When MgCl2 (R-3m) is measured, the band gap is 7.5 eV (estimated from Cl K X-ray emission and absorption spectra). magnesium dichloride (MgCl2) (P42/mnm) was studied in HSE, where its theoretical smallest direct gap equals 6.084 eV.
Within rVV10, ZrSe2 (R-3m) is found to have a volume of 26.4 Å³ per atom.